{"formula": "CaP2Pd2", "sg": "P4/mmm, No. 123", "xc": "LAK", "atomic volume [Å³/atom]": 18}
{"formula": "BiMn2S", "sg": "R-3m, No. 166", "xc": "DFT (r2SCAN)", "remark": "without LO-TO splitting", "maximum zone-center phonon frequency (no LO-TO splitting) [1/cm]": 215}
{"formula": "CrNi9W2", "sg": "P-3m1, No. 164", "xc": "DFT (PBEsol)", "mixing enthalpy with respect to Pm-3m CrNi3 and Pm-3m WNi3 [meV atom⁻¹]": -44.84, "polycrystalline Poisson's ratio ν (Hill average)": 0.328, "polycrystalline P-wave velocity [km/s]": 5.671, "polycrystalline transverse sound velocity [km/s]": 2.867, "elastic Debye temperature θ_D [K]": 425.1}
{"formula": "AlAu2InPd2Ti2", "sg": "P-4m2, No. 115", "xc": "DFT (PBEsol)", "bulk elastic modulus [GPa]": 158}
{"formula": "RuGe2Al6", "sg": "P-62m", "xc": "PET-OMat-S (machine-learned potential)", "E_form [eV atom⁻¹]": -0.2}
{"formula": "CoGe2MnY", "sg": "F222, No. 22", "xc": "hybrid DFT (HSE06)", "remark": "doubtful: the cell isn't fully relaxed", "net magnetic moment μ [μB/atom]": 1.2}
{"formula": "In2O6Zn3", "sg": "R3m, No. 160", "xc": "DFT-LDA", "atomic volume [Å³/atom]": 12}
{"formula": "La3GaO", "sg": "Pm-3m", "xc": "DFT (r2SCAN)", "average DOS within approximately ±0.2 eV of the Fermi level [states/eV per atom]": 0.571, "Hill shear modulus [GPa]": 39.24, "E_VRH [GPa]": 99.77, "elastic stiffness constant C11 [GPa]": 139.1, "elastic stiffness constant C12 [GPa]": 39.50, "elastic stiffness constant C44 [GPa]": 33.44}
{"formula": "Al2InN6Sc3", "sg": "P3m1, No. 156", "xc": "DFT (PBEsol)", "ε_s": 40}
{"formula": "Fe2GaB2", "sg": "Cmmm", "xc": "rMS-RPBEl", "net magnetic moment μ [μB/atom]": 0.6}
{"formula": "Ga4PtRu2", "sg": "I4/mmm, No. 139", "xc": "r²SCAN+SOC", "atomic volume [Å³/atom]": 15}
{"formula": "InN2Ti4Zn", "sg": "P-6m2, No. 187", "xc": "hybrid DFT (HSE06)", "remark": "without LO-TO splitting", "maximum zone-center phonon frequency (no LO-TO splitting) [1/cm]": 608}
{"formula": "Al2LuN3", "sg": "Imm2, No. 44", "xc": "DFT (r2SCAN)", "remark": "without LO-TO splitting", "maximum zone-center phonon frequency (no LO-TO splitting) [1/cm]": 702}
{"formula": "At3Ca5Sb3Sr", "sg": "Cm, No. 8", "case": "P = 6 GPa", "xc": "rSCAN", "atomic volume [Å³/atom]": 32}
{"formula": "CaNPZn", "sg": "P4/nmm, No. 129", "xc": "HSE03", "calculated band gap [eV]": 0.0}
{"formula": "AuSbSn", "sg": "P3m1, No. 156", "case": "P = 1.5 GPa", "xc": "vdW-DF-cx", "atomic volume [Å³/atom]": 24}
{"formula": "MgCdHgS3", "sg": "Cm", "xc": "DFT-LDA", "atomic volume [Å³/atom]": 24}
{"formula": "ZrIr2", "sg": "Cmmm", "case": "on the lattice of TiIr2", "xc": "DFT (PBEsol)", "softest optical mode frequency at q = 0 (negative if unstable) [1/cm]": 118.0}
{"formula": "GaLu3N", "sg": "Pm-3m, No. 221", "xc": "SevenNet-0 (machine-learned potential)", "bulk elastic modulus [GPa]": 91}
{"formula": "F5InSn", "sg": "Immm, No. 71", "case": "(001) biaxial strain, ε = +0.75%", "xc": "DFT (r2SCAN)", "softest optical mode frequency at q = 0 (negative if unstable) [1/cm]": 14.54, "mean clamped-ion dielectric constant": 2.563, "zero-frequency electronic refractive index (directional average)": 1.601}
{"formula": "Ag3Zr2", "sg": "P4/nmm, No. 129", "case": "(100) biaxial strain, ε = -1%", "xc": "hybrid DFT (HSE06)", "average DOS within approximately ±0.2 eV of the Fermi level [states/eV per atom]": 0.488, "E_strain [meV atom⁻¹]": 0.939, "average in-plane stress (σ_xx + σ_yy)/2 (tensile > 0) [GPa]": -0.809}
{"formula": "Bi2Ga2STe5", "sg": "R3m", "xc": "r²SCAN+rVV10", "remark": "without LO-TO splitting", "maximum zone-center phonon frequency (no LO-TO splitting) [1/cm]": 230}
{"formula": "PdAl2", "sg": "I4/mmm", "xc": "PET-OMAD-S (machine-learned potential)", "relative total energy (Fm-3m phase taken as zero) [meV atom⁻¹]": 13.82}
{"formula": "full-Heusler Pd2ScSn", "xc": "r²SCAN+SOC", "atomic volume [Å³/atom]": 17, "measured": "volume = 17.19 Å³/atom (diffraction)"}
{"formula": "Mn3GaN", "sg": "P4/mmm", "xc": "MS1", "remark": "not the ground state", "net magnetic moment μ [μB/atom]": 0.0}
{"formula": "Au4Ag", "sg": "I4/mmm", "xc": "PET-OMat-S (machine-learned potential)", "E_form [eV atom⁻¹]": 0.0}
{"formula": "AlCu", "sg": "Cm, No. 8", "xc": "HSE12s+SOC", "calculated band gap [eV]": 0.0, "measured": "AlCu (C2/m): band gap = 0 eV (metallic, no gap)"}
{"formula": "Ga2TaZr3", "sg": "Fmm2, No. 42", "xc": "DFT (r2SCAN)", "remark": "doubtful: the average over energy may be far from the value at the Fermi level itself, and can even change the other way", "average DOS within approximately ±0.2 eV of the Fermi level [states/eV per atom]": 0.686}
{"formula": "Ag2GeSTe2", "sg": "Cmc21, No. 36", "case": "P = 2 GPa", "xc": "DFT (r2SCAN)", "longest Ge bond length in the first coordination shell [Å]": 2.527, "ΔV/V_0 [%]": -3.935}
{"formula": "Al3GaO8Zn2", "sg": "R-3m, No. 166", "xc": "DFT (PBEsol)", "E_form [eV atom⁻¹]": -2.5}
{"formula": "GaNi2Sb", "sg": "P-6m2, No. 187", "xc": "PBEsol+DMFT", "long-time d-shell moment in the paramagnet (maximum over sites) [μB]": 0.049, "largest equal-time local magnetic moment of any d shell [μB]": 0.983, "effective mass enhancement": 1.221}
{"formula": "CsLi2O4RbZn2", "sg": "C222, No. 21", "case": "under uniaxial strain of +1% in the [001] direction", "xc": "DSH", "calculated E_g (direct) [eV]": 5.792}